Calculated properties

Al<sub>2</sub>In<sub>2</sub>N<sub>3</sub>Sb [P3m1, trigonal], at 1 gigapascals; r²SCAN+D3(BJ); lattice constant a: 3.202 Å; lattice constant c: 14.55 Å; density: 5.750 g/cm³; mean distance to the nearest neighbour: 2.069 Å; shortest distance from Al to its first shell of neighbours: 1.870 Å; longest distance from Al to its first shell of neighbours: 1.928 Å
TaInSe<sub>4</sub> [P-6m2, hexagonal]; DFT (LDA); density of states within about 0.2 eV of the Fermi level: 0.829 states/eV per atom
Ga<sub>2</sub>AsBi [P-4m2, tetragonal], at 1.5 gigapascals; DFT (LDA); density of states within about 0.2 eV of the Fermi level: 0.393 states/eV per atom; mean Fermi velocity: 10.57 10⁵ m/s
SnTiZn<sub>2</sub>O<sub>6</sub> [R3, rhombohedral], ε_[0001] = +1.5%, uniaxial; vdW-DF2 (remark: doubtful); hole mass (harmonic mean over directions): 3.601 m_e
SnPdNiAu [P3m1, trigonal], +1.2% (11-20) biaxial strain; PBE+SOC; density of states within about 0.2 eV of the Fermi level: 0.516 states/eV per atom; mean Fermi velocity: 4.472 10⁵ m/s
NbLi<sub>6</sub>AsO<sub>8</sub> [P2, monoclinic]; SevenNet-l3i5 (machine-learned potential); shear modulus (Hill average): 49.01 GPa; Young's modulus (Hill average): 123.8 GPa; Poisson's ratio (Hill average): 0.264; longitudinal speed of sound in a polycrystal: 6.364 km/s; transverse speed of sound in a polycrystal: 3.607 km/s; elastic Debye temperature: 567.9 K
SnVSe<sub>3</sub>S, freestanding sheet, in-plane strain: -1.6%, biaxial; RPBE (remark: doubtful); work function: 5.26 eV
TaTiSi<sub>4</sub> [F222, orthorhombic], ε_[100] = +1.5%, uniaxial; DFT-r2SCAN; lattice constant a: 4.859 Å; lattice constant b: 8.294 Å; lattice constant c: 8.559 Å; density: 6.570 g/cm³; mean distance to the nearest neighbour: 2.538 Å; shortest distance from Ta to its first shell of neighbours: 2.587 Å
Ta<sub>2</sub>SrLi<sub>2</sub>O<sub>7</sub> [I4/mmm, tetragonal], +1.2% (001) biaxial strain; HSE03; calculated smallest direct gap: 3.834 eV; vs experiment: Ta2SrLi2O7 (Cmcm): optical gap 3.9 eV (roughly, at an unstated temperature, by diffuse reflectance, on a powder)
ordered Ge<sub>0.125</sub>Si<sub>0.875</sub> [I-42m, tetragonal]; DFT-PBE; calculated smallest direct gap: 0.709 eV
NiCoTiSi<sub>6</sub> [P3m1, trigonal], ε_[1-100] = -2%, uniaxial; AM05; energy relative to the unstrained cell: 2.433 meV/atom; uniaxial stress, positive in tension: -3.151 GPa
ordered Cd<sub>0.5</sub>Zn<sub>0.5</sub>Cl<sub>2</sub>, freestanding sheet; LDA+U; ionization energy: 7.86 eV
Hg<sub>5</sub>CdTe<sub>6</sub> [P31m, trigonal], under +1.5% shear between [1-100] and [0001]; Stillinger-Weber (force field); shear stress: 0.207 GPa
HfNbN2 [P-6m2], on the lattice of HfMoN2; DFT-PBE; mean distance to the nearest neighbour: 2.213 Å; mean distance from the Nb site to its 6 nearest neighbours: 2.200 Å
ordered GaTe<sub>0.5</sub>Se<sub>0.25</sub>S<sub>0.25</sub>, freestanding sheet, uniaxial strain of +2% parallel to the shortest primitive vector, no Poisson relaxation; HSE06@PBE; calculated smallest direct gap: 2.205 eV
AuNiSi<sub>4</sub> [P4/mmm, tetragonal]; DFT-PBEsol; volume: 15.3 Å³ per atom
YCl<sub>3</sub>, freestanding sheet; DFT-PBEsol; ionization energy: 8.35 eV
SnTiBa<sub>2</sub>O<sub>6</sub> [P4/mmm, tetragonal], (001)-plane biaxial strain: -1.5%, cell clamped out of plane; CHGNet 0.3.0 (machine-learned potential); energy relative to the unstrained cell: 7.162 meV/atom; mean in-plane stress, positive in tension: -5.645 GPa
ordered Ga<sub>0.5</sub>Al<sub>0.5</sub>Se<sub>0.5</sub>S<sub>0.5</sub> [P3m1, trigonal]; r²SCAN+D3(BJ); formation energy: -0.84 eV per atom
shandite SnInCo<sub>3</sub>S<sub>2</sub>, (11-20)-plane biaxial strain: +3%, cell clamped out of plane; DFT-PBE; energy relative to the unstrained cell: 17.96 meV/atom; mean in-plane stress, positive in tension: 5.792 GPa
Sn<sub>2</sub>CuAg<sub>5</sub> [Pm, monoclinic], uniaxial [100] strain of +3%, laterally clamped; DFT-PBE; calculated band gap: 0.00 eV
Ta5V3N8 [Fmm2]; MACE-MPA-0 (machine-learned potential) (remark: without LO-TO splitting); highest zone-center phonon: 538 cm⁻¹
hexagonal close-packed Rh, at 6 gigapascals; rSCAN; calculated band gap: 0.00 eV; vs experiment: Rh (Fm-3m) at ambient pressure: band gap 0 eV (a metal, no gap)
Sn<sub>3</sub>CdPb<sub>2</sub>Te<sub>6</sub> [P4/mmm, tetragonal], ε_[110] = -1%, uniaxial; DFT-PBEsol; volume: 30.8 Å³ per atom
GaAlO3 [Cm], -1% biaxial strain in the (001) plane; DFT-PBEsol (remark: doubtful); hole mass (harmonic mean over directions): 3.229 m_e
MnAu [Pm-3m, cubic]; DFT-PBEsol (remark: not the ground state); density of states within about 0.2 eV of the Fermi level: 0.638 states/eV per atom; mean Fermi velocity: 5.827 10⁵ m/s; spin polarisation near the Fermi level: -50.38 %; largest spin moment on one atom: 3.808 μB; vs experiment: MnAu (distorted CsCl type, P4/mmm): ordered moment 3.5 μB (for Mn)
Ru3Co5 [Pmm2]; DFT-PBE; magnetic moment: 0.76 μB per atom
SnPbBa<sub>2</sub>O<sub>6</sub> [P4/mmm, tetragonal], ε_[110] = -0.5%, uniaxial; DFT-r2SCAN; mean transverse strain: 0.113 %
VHfS<sub>4</sub> [P2<sub>1</sub>/m, monoclinic]; LDA (VWN); largest spin moment on one atom: 0.939 μB
Hg3S2Se [C2]; PBE+D3(BJ); volume: 24.6 Å³ per atom
Al<sub>2</sub>In<sub>2</sub>BAs<sub>5</sub> [Cm, monoclinic], -2% (001) biaxial strain; HSE06@PBE; calculated band gap: 1.09 eV
Li<sub>8</sub>GeO<sub>6</sub> [P6<sub>3</sub>cm, hexagonal]; DFT-PBE; calculated band gap: 3.99 eV